CuSO4 [C2/c] | vdW-DF-cx | largest local spin magnetic moment μ_spin: 0.588 Bohr magnetons; vs observed: CuSO4 (CuSO4 type, Pnma): ordered moment = 0.8 μB (for Cu, neutron diffraction)
GdY3Ti4O12 [Pm] | r2SCAN (remark: not the ground state) | largest local spin magnetic moment μ_spin: 6.944 Bohr magnetons
Tb2O2Te [I4/mmm] | PBEsol | largest local spin magnetic moment μ_spin: 5.776 Bohr magnetons
AmOBr, sheet, +1.5% biaxial strain in its plane | r2SCAN | largest local spin magnetic moment μ_spin: 5.439 Bohr magnetons | elastic strain energy: 4.292 meV per atom | average in-plane stress σ_2D (+ tensile, − compressive): 1.758 N/m
Fe2GaAsO6 [R3] | r2SCAN | largest local spin magnetic moment μ_spin: 4.040 Bohr magnetons
CeAuOS [Cmme] | HSE06 | largest local spin magnetic moment μ_spin: 0.933 Bohr magnetons
SrBiFeNbO6 [R3], -1.5% biaxial strain in the (0001) plane | PBE0-1/3 | largest local spin magnetic moment μ_spin: 3.694 Bohr magnetons
Hf3VS8 [R-3m] | HSE06+D3(BJ) (remark: doubtful) | largest local spin magnetic moment μ_spin: 1.391 Bohr magnetons
Co2Pt [Cmcm], spins 90° spiral | PBEsol | largest local spin magnetic moment μ_spin: 1.530 Bohr magnetons | ΔE with respect to the parallel-spin start: 168.6 meV per Co atom | DOS near E_F (about ±0.4 eV): 1.579 states/eV per atom
MnCr2SiSe6 [R3] | TM | largest local spin magnetic moment μ_spin: 4.226 Bohr magnetons
TiMnO3 [R3c], at 10 GPa | rSCAN | largest local spin magnetic moment μ_spin: 4.033 Bohr magnetons; vs observed: TiMnO3 (R3c) at ambient pressure: ordered moment = 3.9 μB (for Mn, 2 K, neutron diffraction)
ZrCuAl [Imma] | v2-sregTM (remark: doubtful: a missing or small moment may come from starting with too little spin, or none) | largest local spin magnetic moment μ_spin: 0.002 Bohr magnetons
DyCu2Si2 [I4/mmm], +1% uniaxial strain along [001] | PBEsol+SOC | largest local spin magnetic moment μ_spin: 4.566 Bohr magnetons; vs observed: unstrained DyCu2Si2 (I4/mmm): ordered moment = 8.2 μB (for Dy, neutron powder diffraction)
VMoF6 [R-3] | r2SCAN | largest local spin magnetic moment μ_spin: 2.464 Bohr magnetons
beta-oxygen (O), +2% biaxial strain in the (0001) plane | rVV10 | largest local spin magnetic moment μ_spin: 0.646 Bohr magnetons | elastic strain energy: 0.412 meV per atom | direction-averaged in-plane stress σ_ip (positive for tension): 0.173 GPa
α-BiFeO3 | LDA | largest local spin magnetic moment μ_spin: 3.834 Bohr magnetons; vs observed: ordered moment = 3.7 μB (perovskite, for Fe, neutron diffraction)